Calculated properties

Task: estimate the evGW0@r²SCAN result for ordered Ga0.2Al0.8N in I4/m.
Answer: calculated min. direct gap 5.732 eV

Q: What does DFT (PBEsol) give for Cs2BaCd2Se4 in C2/m (+1.2% uniaxial strain along [100])?
A: The calculated min. direct gap is 1.462 eV.

Q: What does r²SCAN+rVV10 give for Cs2FCl in R-3m?
A: The calculated min. direct gap is 5.487 eV.

Task: estimate the WC result for gamma-silicon nitride in Fd-3m (+2% biaxial strain in the (111) plane).
Answer: calculated min. direct gap 2.867 eV
In experiments on unstrained Si3N4 (Fd-3m), the band gap is 5.05 eV.

Q: What does optB86b-vdW give for ordered Y2In0.5Ga0.5N3 in P2/m?
A: The calculated min. direct gap is 1.179 eV.

Q: What does GW (G₀W₀@r²SCAN) give for MgZnO2 in P-4m2?
A: The calculated min. direct gap is 4.127 eV.
Experimentally, MgZnO2 (alloy, P63mc) has a band gap of 4.5 eV (film).

Q: What does rev-vdW-DF2 give for InAlPAs in Cc?
A: The calculated min. direct gap is 1.010 eV.

Task: estimate the HSE06+D3(BJ) result for Sn3S5Se in P31m (-0.75% biaxial strain in the (0001) plane).
Answer: calculated min. direct gap 2.359 eV, energy difference ΔE with respect to the unstrained lattice 1.313 meV/atom and average in-plane normal stress (+ tensile, − compressive) -1.273 GPa

Q: What does B1WC give for FrBr2 in C2/m?
A: The calculated min. direct gap is 3.112 eV.

Task: estimate the DFT (PBEsol) result for Sc2PbSnO6 in R3.
Answer: calculated min. direct gap 2.308 eV

Task: estimate the CAM-B3LYP result for BaBeSnO4 in Cm.
Answer: calculated min. direct gap 7.588 eV

Q: What does r²SCAN0 give for SrAlGaB2O7 in R3 (+3% biaxial strain in the (0001) plane, other dimensions held)?
A: The calculated min. direct gap is 7.024 eV, the energy difference ΔE with respect to the unstrained lattice is 19.23 meV/atom and the average in-plane normal stress (+ tensile, − compressive) is 6.903 GPa.

Q: What does r2SCAN meta-GGA give for Ca2PN3 in Cmc21?
A: The calculated min. direct gap is 2.914 eV.

Q: What does PBEsol0 give for ordered In0.6Al0.4P0.4Sb0.6 in R3m (+3% biaxial strain in the (0001) plane, other dimensions held)?
A: The calculated min. direct gap is 0.851 eV, the energy difference ΔE with respect to the unstrained lattice is 22.20 meV/atom and the average in-plane normal stress (+ tensile, − compressive) is 3.947 GPa.

Task: estimate the DFT (PBEsol) result for strontium metaniobate (SrNb2O6) in C2/m.
Answer: calculated min. direct gap 3.615 eV
As measured, SrNb2O6 (P21/c) has a band gap of 4.18 eV (powder, UV-vis diffuse reflectance absorption edge).

Q: What does evGW0@r²SCAN give for HfSSe in P21/m?
A: The calculated min. direct gap is 1.939 eV.